Calculations on Ga2PAs [Pmc21] (+3.6% uniaxial strain along [010], other dimensions held) with GGA-PBE yield a strain energy of 10.96 meV per atom and a uniaxial stress (+ tensile, − compressive) of 4.427 GPa.

With rev-vdW-DF2, we obtain for Ge2Bi2Te5 [R3m] (+0.5% biaxial strain in the (0001) plane) a lattice strain Δd/d_0 of the (0001) planes of -0.424 %.

With SCAN, we obtain for hexagonal CuBaP [No. 194] (at 1 GPa) a DOS within ~0.2 eV of E_F of 0.115 states/eV per atom.

With Stillinger-Weber (force field), we obtain for trigonal ZnHgS2 [No. 156] (-3% biaxial strain in the (0001) plane, other dimensions held) a strain energy of 24.14 meV per atom and a half-trace of the in-plane stress tensor (compression negative) of -5.738 GPa.

With LAK, we obtain for Bi2TlAlO6 [P4/mmm] (remark: doubtful: it includes the strain energy of another functional's geometry) a formation energy from the elements of -1.21 eV/atom.

Calculations on galaxite (manganese aluminate) with LDA+U yield a net magnetic moment μ of 0.00 μB/atom.

Calculations on a free-standing 2D crystal of TiSSe (on the lattice of SnSSe) with LDA (remark: doubtful) yield a VBM depth below vacuum of 6.04 eV.

Calculations on orthorhombic NbNiSi2 [No. 47] with MACE-MPA-0 (machine-learned potential) (remark: doubtful: it relaxed to a cell whose proportions differ from the given one's by over 8%) yield a V/N of 13.3 Å3/atom.

Calculations on cubic copper [No. 225] with r²SCAN yield a V/N of 11.5 Å3/atom. In experiments on Cu (Fm-3m), the volume is 11.83 Å³/atom (diffraction).

Calculations on monoclinic Ga3PAsSb [No. 8] with PET-MAD-S 1.6+D3(BJ) (machine-learned potential) yield a formation energy from the elements of -0.36 eV/atom.

Calculations on orthorhombic AlAsS4 [No. 65] with GGA-PBEsol yield a theoretical density of 3.356 g cm⁻³, an average nearest-neighbor distance of 2.376 Å, a lattice parameter a of 7.823 Å, a lattice parameter b of 7.962 Å, a c of 3.656 Å and a mean distance between the arsenic site and the 6 closest atoms of 2.418 Å.

Calculations on orthorhombic ZnPtIn [No. 74] (-2.4% uniaxial strain along [001]) with PET-OMat-S (machine-learned potential) yield a strain energy of 3.777 meV per atom and a uniaxial stress (+ tensile, − compressive) of -2.793 GPa.

With LDA, we obtain for orthorhombic MoWNb2Se8 [No. 44] a DOS within ~0.4 eV of E_F of 0.396 states/eV per atom.

Calculations on cubic AlNi2Ag [No. 216] (at 3 GPa) with LDA yield a DOS within ~0.2 eV of E_F of 0.548 states/eV per atom and an average v_F of 5.856 10⁵ m/s.

Calculations on Cs2RbAgF6 [Fm-3m] with rSCAN yield a calculated electronic band gap of 0.00 eV.

Calculations on BaPb2P2 [P-3m1] with GGA-PBEsol yield a formation energy from the elements of -0.49 eV/atom.

With SCAN, we obtain for trigonal Mg2PBr [No. 156] an electron effective mass m* of 0.24 m_e.

Calculations on orthorhombic Ga2SbAs3 [No. 44] with PET-MAD-S 1.6 (machine-learned potential) yield a formation energy from the elements of -0.09 eV/atom.

Calculations on monoclinic Ga4Se3S [No. 6] with SevenNet-l3i5+D3(BJ) (machine-learned potential) yield a formation energy from the elements of -0.60 eV/atom.

With GGA-PBE, we obtain for orthorhombic aluminum tantalate [No. 65] (+2% biaxial strain in the (100) plane, other dimensions held) (remark: without LO-TO splitting) an ω_max(Γ) of 795 cm⁻¹.

With AM05, we obtain for rhombohedral Ga3In2P5 [No. 160] a calculated min. direct gap of 0.849 eV. Measurements on Ga0.6In0.4P (alloy, F-43m) find a band gap of 1.85 eV (approximate; 30-35 nm film made by In ion implantation of GaP(111) and annealing).

With SevenNet-0 (machine-learned potential), we obtain for monoclinic Ga4PAsSb2 [No. 8] (+0.8% biaxial strain in the (001) plane) a V/N of 25.9 Å3/atom.

Calculations on Y2MgSnO6 [P4/mmm] with MACE-MPA-0 (machine-learned potential) (remark: without LO-TO splitting) yield an ω_max(Γ) of 862 cm⁻¹.

With r²SCAN, we obtain for InGa5As6 [P3m1] (-3% uniaxial strain along [0001], other dimensions held) a strain energy of 11.03 meV per atom and a uniaxial stress (+ tensile, − compressive) of -5.100 GPa.

Calculations on Zr2N2O [P21/m] (+1.5% biaxial strain in the (001) plane) with PET-MAD-S 1.6 (machine-learned potential) yield a strain energy of 7.274 meV per atom and a half-trace of the in-plane stress tensor (compression negative) of 5.973 GPa.

Calculations on tetragonal ZnLaPt2 [No. 123] with r²SCAN yield a formation energy from the elements of -0.77 eV/atom.

With optB88-vdW, we obtain for trigonal Ir3Ti3Ge2Si [No. 143] a DOS within ~0.2 eV of E_F of 0.660 states/eV per atom.

With optB88-vdW, we obtain for tetragonal lutetium nickel borocarbide [No. 139] a V/N of 10.6 Å3/atom.

With GGA-PBEsol, we obtain for tetragonal AlGaIn2As4 [No. 82] a lattice parameter a of 5.884 Å, a c of 11.71 Å, a theoretical density of 5.126 g cm⁻³ and an average nearest-neighbor distance of 2.505 Å.

Calculations on NiAg [P-6m2] with LDA yield a V/N of 13.2 Å3/atom.

Calculations on trigonal lanthanum yttrium sulfide [No. 156] with GGA-PBE yield a formation energy from the elements of -2.08 eV/atom.

Calculations on WMoAl10 [P312] (+2.25% shear strain between [11-20] and [1-100]) with GGA-PBE (remark: doubtful) yield a strain energy of 2.025 meV per atom.